Within r2SCAN, 600 °C-grown Ge with 10^20.2/cm³ Al doping (remark: an upper limit) is found to have a log10 of the compensating charge per cm³ of 12. Within r²SCAN, PbTiO3 (R3m) is found to have a formation energy of -2.53 eV/atom. Experiment gives PbTiO3 (P4mm) a formation enthalpy of -1194 kJ/mol (298 K, Kubaschewski's thermochemical tables).